crystal & space group & case & observed & functional & remark & calculated band gap [eV] \\
\hline
Hf2CO & P4/mmm, no. 123 & - & - & DFT-r2SCAN & - & 0.00 \\
In2AlP2As & P3m1 & +1% biaxial strain in the (0001) plane & - & RS-DDH & - & 1.47 \\
In4GaPAs4 & R3m & - & - & HISS & - & 0.94 \\
copper telluride Cu3Te2 & P-3m1, no. 164 & - & - & DFT-HSE06 & - & 0.00 \\
Rb2CaMgF6 & Fm-3m & - & - & PBE0-1/3 & - & 10.95 \\
dipotassium ditelluride & Pbam, no. 55 & - & - & SG4 & - & 0.72 \\
lead bismuth sulfide PbBi2S4 & R-3m, no. 166 & - & - & DFT-HSE06 & - & 1.34 \\
palladium indium oxide PdInO2 & R-3m, no. 166 & - & - & HSE12 & - & 0.00 \\
NaAlO2 & P63/mmc & on the lattice of AgAlO2 & - & PBE0 & - & 3.99 \\
Au4SnSiBi4 & Pm & - & - & DFT-HSE06 & - & 0.00 \\
thallous fluoride & P4/nmm, no. 129 & 2 GPa & - & DFT-HSE06 & - & 3.37 \\
lithium copper gallium selenide LiCuGa2Se4 & I-4, no. 82 & -0.75% axial strain in the [110] direction & - & DFT (LDA) & - & 0.87 \\
strontium thallium arsenide Sr3Tl2As4 & C2/m, no. 12 & - & - & AM05 & - & 0.00 \\
Ca3SSe2 & P-3m1, no. 164 & 1 GPa & - & DFT-HSE06 & - & 3.02 \\
Mo2Si3C5 & R3m, no. 160 & -0.5% axial strain in the [0001] direction & - & HISS & - & 0.00 \\
CsNaH4N2 & Pm & - & - & DFT-PBEsol & - & 1.55 \\
IrNi2Cu intermetallic & P4/mmm, no. 123 & - & - & DFT-HSE06 & - & 0.00 \\
strontium indium phosphide SrIn2P2 & P63/mmc, no. 194 & - & - & DFT-PBEsol & - & 0.31 \\
copper tin antimonide Cu4SnSb & P4/mmm, no. 123 & lattice fixed to that of Ag4SnSb & - & HISS+SOC & - & 0.00 \\
Sn3Si4C3 & R3m, no. 160 & (0001) biaxial strain, ε∥ = +3%, ε⊥ = 0 & - & DFT-PBEsol & - & 0.00 \\
CoAuCu intermetallic & P3m1, no. 156 & +1% biaxial strain parallel to (11-20) & - & DFT (LDA) & - & 0.00 \\
cadmium zinc oxide CdZnO2 & C222, no. 21 & - & - & DFT-HSE06 & - & 1.46 \\
ZrSn3S6Se2 & R-3m, no. 166 & lattice fixed to that of TiSn3S6Se2 & - & DFT-PBEsol & - & 0.24 \\
K4Pb2S2TeSe & Pm & - & - & DFT-HSE06 & - & 1.71 \\
calcium zinc phosphide CaZnP & C2/m, no. 12 & +2% axial strain in the [010] direction & - & r2SCAN+rVV10 & - & 0.83 \\
calcium indium tin oxide CaIn2SnO6 & R3, no. 146 & - & - & DFT-PBEsol & - & 1.75 \\
tin magnesium telluride SnMgTe2 & P3m1, no. 156 & - & - & DFT-r2SCAN & doubtful: the gap is so narrow that the bands may be crossed or inverted & 0.10 \\
VCo3Al2 & P4/mmm & +2.4% uniaxial strain along [001], other dimensions held & - & HISS & - & 0.00 \\
rock-salt ZrN & Fm-3m & +6.75% shear strain between [001] and [110] & unstrained ZrN (Fm-3m): band gap 0 eV (a metal, no gap) & WC & - & 0.00 \\
copper hafnium nitride CuHfN2 & P3m1, no. 156 & - & - & DFT (LDA) & - & 0.00 \\
cadmium indium tin nitride CdIn2SnN4 & I-42m, no. 121 & - & - & HSEsol & - & 0.60 \\
β-beryllia & - & -1% biaxial strain parallel to (110) & unstrained BeO (P63mc): band gap 10.6 eV & DFT-HSE06 & - & 9.18 \\